Task: estimate the vdW-DF3-opt2 result for K$_2$AuAs [Cmcm, #63].
Answer: volume per atom 28.8 Å3/atom

Q: What does DFT (r2SCAN) give for CaB2C6 [P6/mmm]?
A: The volume per atom is 11.5 Å3/atom.

Q: What does DFT (r2SCAN) give for RbCaRhH$_6$ [R3m, #160]?
A: The volume per atom is 14.7 Å3/atom.

Q: What does DFT (r2SCAN) give for Li$_5$BCH$_2$ [P$\bar{6}$m2, #187]?
A: The volume per atom is 9.9 Å3/atom.

Q: What does DFT (r2SCAN) give for KCuS [Cmcm, #63]?
A: The volume per atom is 25.0 Å3/atom.

Q: What does r2SCAN+rVV10 give for ZrHg$_3$Cd$_5$ [P31m, #157]?
A: The volume per atom is 21.6 Å3/atom.

Q: What does DFT (r2SCAN) give for Ge$_3$Si$_2$O(PO$_4$)$_6$ [P$\bar{3}$1c, #163]?
A: The volume per atom is 12.6 Å3/atom.
Experimentally, Ge3Si2O(PO4)6 (P-31c) has a volume of 12.69 Å³/atom (diffraction).

Task: estimate the DFT (PBEsol) result for ScMo$_2$B$_6$ [R$\bar{3}$m, #166].
Answer: volume per atom 8.8 Å3/atom